Task: estimate the LAK result for In2O3 (R3m) (remark: doubtful: it includes the strain energy of another functional's geometry).
Answer: structural energy difference relative to the R-3c form 75.88 meV atom⁻¹

Task: estimate the DFT-PBEsol result for TiNbO4 (Pmn21) (-1.2% biaxial strain in the (100) plane).
Answer: lattice parameter a 2.975 Å, cell length b 9.355 Å, c 4.680 Å, calculated density 5.222 g/cm³, mean nearest-neighbour distance 1.960 Å and min. O–1NN distance 1.929 Å

Task: estimate the DFT-r2SCAN result for Zr3TiSe8 (Amm2, no. 38).
Answer: volume 27.5 Å^3/atom

Task: estimate the DFT (LDA) result for HfW2VN2 (P4mm, no. 99).
Answer: lattice parameter a 3.062 Å, c 7.489 Å, calculated density 14.79 g/cm³, mean nearest-neighbour distance 2.119 Å, min. N–1NN distance 1.977 Å and longest N bond length in the first coordination shell 2.245 Å

Task: estimate the DFT-r2SCAN result for SiSn (P3m1, no. 156) (under an applied pressure of 4 GPa).
Answer: density of states within about 0.2 eV of the Fermi energy 0.117 states/eV per atom

Q: What does DFT-r2SCAN give for wurtzite ZnTe (P63mc)?
A: The theoretical electronic band gap is 1.96 eV.
As measured, ZnTe (P63mc) has a band gap of 2.3 eV (nanostructure, micro-photoluminescence of single nanowires at room temperature).

Q: What does vdW-DF-C09 give for Mo2Ru3 (P-3m1, no. 164) (remark: doubtful: it includes the strain energy of another functional's geometry)?
A: The E_form is 0.15 eV atom⁻¹.

Task: estimate the rev-vdW-DF2 result for Ni2MnGa (Fm-3m, no. 225) (under biaxial strain of +4.5% in the (111) plane).
Answer: density of states within about 0.2 eV of the Fermi energy 0.700 states/eV per atom, mean Fermi velocity ⟨vF⟩ 4.173 10⁵ m/s, spin polarization near EF -32.16 % and largest local magnetic moment (spin contribution) 3.364 Bohr magnetons
In experiments on unstrained Ni2MnGa (Fm-3m), the ordered moment is 3.05 μB (for Mn, 220 K, powder neutron diffraction).